DFT results

Compound	Symmetry	System	Method	Volume [Å³ per atom]	observed
trigonal AlInGa2O6	P-3m1	-	vdW-DF	11.5	-
GaAlAsSb	Pmm2	-	GGA-PBEsol	25.8	-
NbMoSSe3	P3m1	+0.5% biaxial strain in the (0001) plane	rev-vdW-DF2	20.6	-
Mg5ZnSe6	P4/mmm	-	PBE+D3	20.4	-
tetragonal Sr2ZnN2	I4/mmm	-	PET-OMAD-S+D3(BJ) (machine-learned potential)	17.9	volume = 19.24 Å³/atom (diffraction)
MnFe2Ni	C2/m	+1% biaxial strain in the (001) plane	PET-OMat-S (machine-learned potential)	11.4	-
B1 barium sulfide	-	external pressure of 1 GPa	revTPSS	32.3	BaS (Fm-3m) at ambient pressure: volume = 32.58 Å³/atom (diffraction)
rhombohedral germanium dioxide	R32	-	GGA-PBEsol	18.7	GeO2 (P42/mnm): volume = 9.21 Å³/atom (diffraction)
Lu2PBi	R-3m	-	GGA-PBEsol	24.1	-
cubic niobium nitride	Fm-3m	external pressure of 4.5 GPa	GGA-PBEsol	10.4	NbN (Fm-3m) at ambient pressure: volume = 10.50 Å³/atom (diffraction)
orthorhombic BiSb3Se2Te4	Imm2	external pressure of 1 GPa	PET-MAD-S 1.6 (machine-learned potential)	29.9	-
tetragonal KBiO2	P4mm	-	revPBE+D3(BJ)	17.3	KBiO2 (C2/c): volume = 18.92 Å³/atom (diffraction)
wurtzite zinc oxide	-	+1.2% uniaxial strain parallel to [0001]	CHGNet 0.3.0 (machine-learned potential)	12.4	unstrained ZnO (P63mc): volume = 11.80 Å³/atom (diffraction)
rhombohedral Mg3Zn4O7	R3m	R3m ordered phase, 29% dissimilar pairs	rigid-ion Morse (force field)	11.8	-
Hf2ZrCN2	C2	-	GGA-PBE	12.1	-
monoclinic Bi4AsO4Br	C2/m	-1% uniaxial strain parallel to [100]	GGA-PBE	20.0	-
tetragonal SrP2	I4/mmm	-	r2SCAN meta-GGA	25.4	-
hexagonal LaZn3Si2	P6/mmm	initial space group P6/mmm	MACE-MPA-0 (machine-learned potential)	18.2	-
orthorhombic tantalum(V) nitride	Imm2	under biaxial strain of +3% in the (001) plane	PET-OMAD-S+D3(BJ) (machine-learned potential)	11.6	unstrained Ta3N5 (Cmcm): volume = 12.73 Å³/atom (diffraction)
orthorhombic arsenic trioxide	Pccn	-	PET-OMAD-S+D3(BJ) (machine-learned potential)	14.2	As2O3 (P21/c): volume = 15.41 Å³/atom (diffraction)
orthorhombic BiSc2F9	Cmmm	-	GGA-PBE	19.3	-
anatase titanium dioxide	-	-	AM05	11.4	volume = 11.37 Å³/atom (298 K, diffraction)
FeCoPt	P3m1	-	EAM (force field)	12.3	-
cubic K2CuBiBr6	Fm-3m	external pressure of 2 GPa	RPBE	32.6	-